DFT results

ε-HfH2 (I4/mmm) (-1.6% isotropic strain within the (001) plane) was studied in DFT (PBEsol), where its cell parameter a equals 3.411 angstrom, its unit-cell edge length c equals 4.332 angstrom, its crystal density equals 11.90 g/cm^3, its ⟨d_NN⟩ equals 2.020 angstrom, its d_min(H–first shell) equals 2.020 angstrom and its maximum first-shell H–neighbour separation r_max equals 2.166 angstrom. Experimentally, unstrained HfH2 (I4/mmm) has a = 3.461, c = 4.395 Å (diffraction) and a density of 11.4 g/cm³. Li3In2 (R-3m) was studied in DFT (PBEsol), where its cell parameter a equals 4.695 angstrom, its unit-cell edge length c equals 14.46 angstrom, its crystal density equals 4.521 g/cm^3 and its ⟨d_NN⟩ equals 2.817 angstrom. Experimentally, Li3In2 (R-3m) has a = 4.74, c = 14.7 Å (single crystal, single-crystal X-ray diffraction). Within DFT (PBEsol), half-Heusler LiZnP is found to have a cell parameter a of 5.674 angstrom, a crystal density of 3.756 g/cm^3, a ⟨d_NN⟩ of 2.457 angstrom, a d_min(Zn–first shell) of 2.457 angstrom and a maximum first-shell Zn–neighbour separation r_max of 2.457 angstrom. Experiment gives LiZnP (F-43m) a = 5.76 Å (filled zincblende). cristobalite-like BPO4 was studied in DFT (PBEsol), where its cell parameter a equals 4.380 angstrom, its unit-cell edge length c equals 6.680 angstrom, its crystal density equals 2.741 g/cm^3 and its ⟨d_NN⟩ equals 1.481 angstrom. Experimentally, BPO4 (I-4) has a = 4.34, c = 6.65 Å (tetragonal, ordered low-cristobalite superstructure, 293 K, powder X-ray diffraction with LaB6 standard) and a density of 2.804 g/cm³ (tetragonal, X-ray density, grown by chemical transport). Within DFT (PBEsol), rock-salt KBr (Fm-3m) is found to have a cell parameter a of 6.555 angstrom, a crystal density of 2.806 g/cm^3, a ⟨d_NN⟩ of 3.277 angstrom and an average distance between K and its 6 nearest neighbours of 3.277 angstrom. In the lab, it shows a = 6.59 Å (rock salt, single crystal, X-ray diffraction) and a density of 2.75 g/cm³ (rocksalt). wurtzite BP (P63mc) (at 2 GPa) was studied in DFT (PBEsol), where its cell parameter a equals 3.167 angstrom, its unit-cell edge length c equals 5.255 angstrom, its crystal density equals 3.039 g/cm^3, its ⟨d_NN⟩ equals 1.945 angstrom, its d_min(P–first shell) equals 1.945 angstrom and its maximum first-shell P–neighbour separation r_max equals 1.966 angstrom. As measured, BP (cubic, F-43m) at ambient pressure has a density of 2.97 g/cm³ (theoretical density). Within DFT (PBEsol), rock-salt LaP (Fm-3m) (under 4 GPa pressure) is found to have a cell parameter a of 5.886 angstrom, a crystal density of 5.534 g/cm^3, a ⟨d_NN⟩ of 2.943 angstrom, a d_min(La–first shell) of 2.943 angstrom, a maximum first-shell La–neighbour separation r_max of 2.943 angstrom and a volumetric change of -4.577 %. In the lab, LaP (NaCl type, Fm-3m) at ambient pressure shows a = 6.013 Å. In the lab, LaP (cubic, Fm-3m) at ambient pressure shows a density of 5.18 g/cm³ (theoretical density). ordered Mg0.5Zn0.5O (R3m) was studied in DFT (PBEsol), where its cell parameter a equals 3.231 angstrom, its unit-cell edge length c equals 15.69 angstrom, its crystal density equals 4.273 g/cm^3, its ⟨d_NN⟩ equals 1.968 angstrom, its d_min(Zn–first shell) equals 1.968 angstrom and its maximum first-shell Zn–neighbour separation r_max equals 1.983 angstrom. YB6 (Pm-3m) (at 10 GPa) was studied in DFT (PBEsol), where its cell parameter a equals 4.006 angstrom, its crystal density equals 3.971 g/cm^3, its ⟨d_NN⟩ equals 1.781 angstrom, its d_min(Y–first shell) equals 2.942 angstrom, its maximum first-shell Y–neighbour separation r_max equals 2.942 angstrom and its volumetric change equals -5.019 %. As measured, YB6 (CaB6 type, Pm-3m) at ambient pressure has a = 4.102 Å (polycrystal, prepared by borothermal method). As measured, YB6 (Pm-3m) at ambient pressure has a density of 3.71 g/cm³ (nominal MB6, borothermal reduction, pycnometry). ordered Ge0.25Si0.75 (Fmm2) (+2% [100] uniaxial strain) was studied in DFT (r2SCAN), where its cell parameter a equals 3.956 angstrom, its lattice parameter b equals 9.406 angstrom, its unit-cell edge length c equals 9.506 angstrom, its crystal density equals 2.946 g/cm^3, its ⟨d_NN⟩ equals 2.377 angstrom and its d_min(Ge–first shell) equals 2.400 angstrom. C15 TaV2 (Fd-3m) (at 6 GPa) was studied in DFT (PBEsol), where its cell parameter a equals 6.988 angstrom, its crystal density equals 11.01 g/cm^3, its ⟨d_NN⟩ equals 2.613 angstrom, its d_min(Ta–first shell) equals 2.897 angstrom, its maximum first-shell Ta–neighbour separation r_max equals 3.026 angstrom and its volumetric change equals -2.656 %. Measurements on TaV2 (MgCu2 type, Fd-3m) at ambient pressure find a = 7.16 Å (neutron diffraction). Within DFT (r2SCAN), B1 ScN (under 6 GPa pressure) is found to have a cell parameter a of 4.458 angstrom, a crystal density of 4.420 g/cm^3, a ⟨d_NN⟩ of 2.229 angstrom, a d_min(N–first shell) of 2.229 angstrom, a maximum first-shell N–neighbour separation r_max of 2.229 angstrom and a volumetric change of -2.630 %. In the lab, ScN (cubic, Fm-3m) at ambient pressure shows a density of 4.21 g/cm³ (theoretical (fully dense) density). In the lab, ScN (rocksalt, Fm-3m) at ambient pressure shows a = 4.502 Å. rock-salt HfN was studied in DFT (PBEsol), where its cell parameter a equals 4.501 angstrom, its crystal density equals 14.02 g/cm^3, its ⟨d_NN⟩ equals 2.251 angstrom, its d_min(N–first shell) equals 2.251 angstrom and its maximum first-shell N–neighbour separation r_max equals 2.251 angstrom. Experimentally, HfN (Fm-3m) has a = 4.518 Å (fcc) and a density of 13.84 g/cm³ (cubic, theoretical). nickeline (NiAs) (P63/mmc) (-1% biaxial strain in the (0001) plane) was studied in DFT (PBEsol), where its cell parameter a equals 3.564 angstrom, its unit-cell edge length c equals 4.988 angstrom, its crystal density equals 8.086 g/cm^3, its ⟨d_NN⟩ equals 2.406 angstrom, its d_min(Ni–first shell) equals 2.406 angstrom and its maximum first-shell Ni–neighbour separation r_max equals 2.494 angstrom. As measured, unstrained NiAs (niccolite, P63/mmc) has a = 3.618, c = 5.034 Å (298 K, X-ray diffraction). As measured, unstrained NiAs (nickeline, P63/mmc) has a density of 7.78 g/cm³ (specific gravity). Within DFT (PBEsol), w-BN is found to have a cell parameter a of 2.542 angstrom, a unit-cell edge length c of 4.204 angstrom, a crystal density of 3.502 g/cm^3, a ⟨d_NN⟩ of 1.560 angstrom, a d_min(B–first shell) of 1.560 angstrom and a maximum first-shell B–neighbour separation r_max of 1.574 angstrom. Experimentally, BN (P63mc) has a = 2.55 Å (wurtzite, 300 K) and a density of 3.48 g/cm³ (wurtzite, 300 K). α-Ta (under 8 GPa pressure) was studied in DFT (PBEsol), where its cell parameter a equals 3.243 angstrom, its crystal density equals 17.61 g/cm^3, its ⟨d_NN⟩ equals 2.809 angstrom, its d_min(Ta–first shell) equals 2.809 angstrom, its maximum first-shell Ta–neighbour separation r_max equals 2.809 angstrom and its volumetric change equals -3.591 %. When Ta (Im-3m) at ambient pressure is measured, the density is 16600 kg/m³ (at STP). When Ta (cubic, Im-3m) at ambient pressure is measured, a = 3.3 Å. AlBAs2 (P-4m2) (+1% isotropic strain within the (001) plane) was studied in DFT (PBEsol), where its cell parameter a equals 3.678 angstrom, its unit-cell edge length c equals 5.379 angstrom, its crystal density equals 4.282 g/cm^3, its ⟨d_NN⟩ equals 2.223 angstrom, its d_min(Al–first shell) equals 2.407 angstrom and its maximum first-shell Al–neighbour separation r_max equals 2.407 angstrom. Within rev-vdW-DF2, C (R-3m) (-1.2% isotropic strain within the (0001) plane) is found to have a cell parameter a of 2.435 angstrom, a unit-cell edge length c of 20.18 angstrom, a crystal density of 2.309 g/cm^3, a ⟨d_NN⟩ of 1.406 angstrom, a d_min(C–first shell) of 1.406 angstrom and a maximum first-shell C–neighbour separation r_max of 1.406 angstrom. In the lab, unstrained C (hex, P63/mmc) shows a density of 2.26 g/cm³. rock-salt CaTe (under 8 GPa pressure) was studied in DFT (PBEsol), where its cell parameter a equals 5.999 angstrom, its crystal density equals 5.160 g/cm^3, its ⟨d_NN⟩ equals 2.999 angstrom, its d_min(Ca–first shell) equals 2.999 angstrom, its maximum first-shell Ca–neighbour separation r_max equals 2.999 angstrom and its volumetric change equals -13.57 %. As measured, CaTe (B1, Fm-3m) at ambient pressure has a density of 4.33 g/cm³. As measured, CaTe (rocksalt, Fm-3m) at ambient pressure has a = 6.345 Å. ordered In0.5Al0.5N (R-3m) was studied in DFT (PBEsol), where its cell parameter a equals 3.076 angstrom, its unit-cell edge length c equals 15.28 angstrom, its crystal density equals 6.759 g/cm^3, its ⟨d_NN⟩ equals 2.140 angstrom, its d_min(Al–first shell) equals 2.090 angstrom and its maximum first-shell Al–neighbour separation r_max equals 2.090 angstrom. ordered Cd0.5Zn0.5S0.5Se0.5 (P3m1) was studied in DFT (PBEsol), where its cell parameter a equals 4.047 angstrom, its unit-cell edge length c equals 6.650 angstrom, its crystal density equals 5.085 g/cm^3 and its ⟨d_NN⟩ equals 2.402 angstrom. Within DFT (PBEsol), cubic Li3Bi is found to have a cell parameter a of 6.645 angstrom, a crystal density of 5.202 g/cm^3 and a ⟨d_NN⟩ of 2.877 angstrom. Experimentally, it has a = 6.708 Å (cubic) and a density of 5.03 g/cm³ (X-ray density). Al (under 9 GPa pressure) was studied in DFT (PBEsol), where its cell parameter a equals 3.897 angstrom, its crystal density equals 3.028 g/cm^3, its ⟨d_NN⟩ equals 2.756 angstrom, its d_min(Al–first shell) equals 2.756 angstrom, its maximum first-shell Al–neighbour separation r_max equals 2.756 angstrom and its volumetric change equals -8.500 %. When Al (fcc, Fm-3m) at ambient pressure is measured, a = 4.05 Å (298 K, X-ray diffraction) and the density is 2.7 g/cm³. beta-NaN3 was studied in DFT (r2SCAN), where its cell parameter a equals 3.589 angstrom, its unit-cell edge length c equals 15.26 angstrom, its crystal density equals 1.902 g/cm^3 and its ⟨d_NN⟩ equals 1.505 angstrom. Measurements on it find a = 3.646, c = 15.223 Å (diffraction) and a density of 1.846 g/cm³ (F5_1, trigonal). ordered GeS0.5Te0.5 (R3m) was studied in rev-vdW-DF2, where its cell parameter a equals 4.003 angstrom, its unit-cell edge length c equals 20.55 angstrom, its crystal density equals 5.327 g/cm^3, its ⟨d_NN⟩ equals 2.696 angstrom, its d_min(Ge–first shell) equals 2.594 angstrom and its maximum first-shell Ge–neighbour separation r_max equals 3.000 angstrom. monoclinic ZnWO4 was studied in DFT (r2SCAN), where its cell parameter a equals 4.680 angstrom, its lattice parameter b equals 5.731 angstrom, its unit-cell edge length c equals 4.936 angstrom, its crystal density equals 7.859 g/cm^3, its ⟨d_NN⟩ equals 1.878 angstrom and its lattice parameter β (conventional cell) equals 90.59 °. In experiments on it, a = 4.699, b = 5.729, c = 4.937 Å (single crystal, 293 K, single-crystal X-ray diffraction, on the paper's own axes) and the density is 7.8 g/cm³ (experimental density). Within DFT (PBEsol), B2 RhGa is found to have a cell parameter a of 2.995 angstrom, a crystal density of 10.67 g/cm^3 and a ⟨d_NN⟩ of 2.594 angstrom. As measured, RhGa (Pm-3m) has a = 3.01 Å (CsCl type). Within DFT (PBEsol), antifluorite Rb2Se (Fm-3m) is found to have a cell parameter a of 7.948 angstrom, a crystal density of 3.306 g/cm^3, a ⟨d_NN⟩ of 3.442 angstrom, a d_min(Rb–first shell) of 3.442 angstrom and a maximum first-shell Rb–neighbour separation r_max of 3.442 angstrom. Experiment gives it a = 8.01 Å (quoted from the D'Ans-Lax handbook) and a density of 3.22 g/cm³. Within DFT (PBEsol), wurtzite ZnTe is found to have a cell parameter a of 4.280 angstrom, a unit-cell edge length c of 7.047 angstrom, a crystal density of 5.732 g/cm^3, a ⟨d_NN⟩ of 2.627 angstrom and a minimum distance from Zn to any other atom of 2.627 angstrom. Measurements on it find a = 4.31, c = 7.09 Å (hexagonal high-temperature form, high-temperature form, above 430 C). Measurements on ZnTe (cubic, F-43m) find a density of 5.67 g/cm³ (single crystal). Within DFT (PBEsol), dolomite CaMgC2O6 (R-3) is found to have a cell parameter a of 4.813 angstrom, a unit-cell edge length c of 15.88 angstrom, a crystal density of 2.884 g/cm^3 and a ⟨d_NN⟩ of 1.477 angstrom. Experimentally, it has a = 4.808, c = 16.01 Å (dolomite, hexagonal axes) and a density of 2.87 g/cm³ (dolomite, from specific gravity). Within DFT (PBEsol), AlB2-type NbB2 (P6/mmm) (-1% biaxial strain in the (11-20) plane) is found to have a cell parameter a of 3.077 angstrom, a unit-cell edge length c of 3.255 angstrom, a crystal density of 7.073 g/cm^3, a ⟨d_NN⟩ of 1.981 angstrom, a d_min(Nb–first shell) of 2.404 angstrom and a maximum first-shell Nb–neighbour separation r_max of 2.419 angstrom. As measured, unstrained NbB2 (hexagonal, P6/mmm) has a = 3.085, c = 3.311 Å and a density of 6.97 g/cm³. Nb2CP MAX phase was studied in DFT (PBEsol), where its cell parameter a equals 3.266 angstrom, its unit-cell edge length c equals 11.54 angstrom, its crystal density equals 7.126 g/cm^3 and its ⟨d_NN⟩ equals 2.297 angstrom. As measured, it has a = 3.28, c = 11.5 Å (powder) and a density of 7.09 g/cm³ (theoretical density from lattice parameters).